Formula  Space group  System  Method  Volume [Å3/atom]  observed
wurtz-stannite CdLi2S4Si  -  -  r2SCAN meta-GGA  20.6  -
C31Hf16Mo16S  R3m, no. 160  treated as non-magnetic  r2SCAN meta-GGA  11.5  -
GeO16Si7  Immm, no. 71  -  r2SCAN meta-GGA  8.0  -
CuPb7Sn24Te32  Cm, no. 8  -  HSEsol  31.7  -
B2CrO6Y  R-3, no. 148  -  r2SCAN+rVV10  10.1  -
Sb16Te3  R-3m, no. 166  -  r2SCAN+rVV10  31.1  -
Mg3MoO6  R-3, no. 148  -  r2SCAN meta-GGA  10.8  -
Li4O7P2  P-1, no. 2  -  HSE06 hybrid DFT  11.0  Li4O7P2 (P21/c): volume = 10.96 Å³/atom (diffraction)